First-principles data

DD-RSH-CAM+SOC predicts that AlInTeS5 in P1 has a theoretical energy band gap of 2.58 eV. HSE gives gallium(III) antimonide (at 1.5 GPa) a theoretical energy band gap of 1.02 eV. In experiments on GaSb (zincblende, F-43m) at ambient pressure, the band gap is 0.67 eV (300 K). r2SCAN+SOC gives La3SeS2 in P-3m1 (in the Y3SeS2 lattice) a theoretical energy band gap of 0.00 eV. HSE gives Cs3SO4H in P-43m (on the lattice of Cs3SO4F) a theoretical energy band gap of 3.84 eV. vdW-DF-cx gives TlPbTeCl in R3m a theoretical energy band gap of 0.82 eV. HSE predicts that Co2HfSi2 in I4/mmm ((100) in-plane biaxial strain of -3%) has a theoretical energy band gap of 0.00 eV. HSE gives Cu6TeSe6 in R-3m a theoretical energy band gap of 0.00 eV. DD-RSH-CAM gives rubidium azide in I4/mcm (in the KN3 lattice) a theoretical energy band gap of 7.75 eV. PBE0 gives SrAl2Se4 in I422 a theoretical energy band gap of 4.70 eV. HSE predicts that KZnSb in P63/mmc has a theoretical energy band gap of 1.24 eV. MVS predicts that strontium metavanadate in C2/m has a theoretical energy band gap of 3.27 eV. r2SCAN+SOC gives Ta6C3N in R3 a theoretical energy band gap of 0.00 eV. LDA gives scandium orthoniobate in I41/a a theoretical energy band gap of 3.32 eV. In experiments on ScNbO4 (P2/c), the optical gap is 4.8 eV (from a fit with excitons, not a Tauc plot, at room temperature, by diffuse reflectance, on a powder). r²SCAN gives Na2PtS2 in Cmc21 a theoretical energy band gap of 1.42 eV. DSH gives K2TlAsCl6 in R3 a theoretical energy band gap of 3.89 eV. GGA-PBEsol predicts that ScGaAl2N4 in Cmmm (uniaxial [100] strain of +2.4%) has a theoretical energy band gap of 2.00 eV. HSE predicts that W3Mn in Cmmm has a theoretical energy band gap of 0.00 eV. HSE gives Pd4Au in C2/m a theoretical energy band gap of 0.00 eV. HSE predicts that Al4As2PSb in I-4 has a theoretical energy band gap of 1.70 eV. r²SCAN gives rutile vanadium(IV) oxide (+2% strain along the [110] axis, no transverse cell relaxation) a theoretical energy band gap of 0.00 eV. Measurements on unstrained VO2 (P21/c) find a band gap of 0.6 eV. rVV10 predicts that dehydroxylated pyrophyllite (Al2Si4O11) (+1.5% strain along the [010] axis, no transverse cell relaxation) has a theoretical energy band gap of 3.87 eV. HSE gives SrAl2Te4 in P4/nbm ((110) in-plane biaxial strain of -3%) a theoretical energy band gap of 1.93 eV. GGA-PBEsol gives LuSbS in I4/mmm (on the lattice of LuSbSe) a theoretical energy band gap of 0.00 eV. SCAN+rVV10 gives ScAl3O6 in P-6m2 (in the ScGa3O6 lattice) a theoretical energy band gap of 2.99 eV.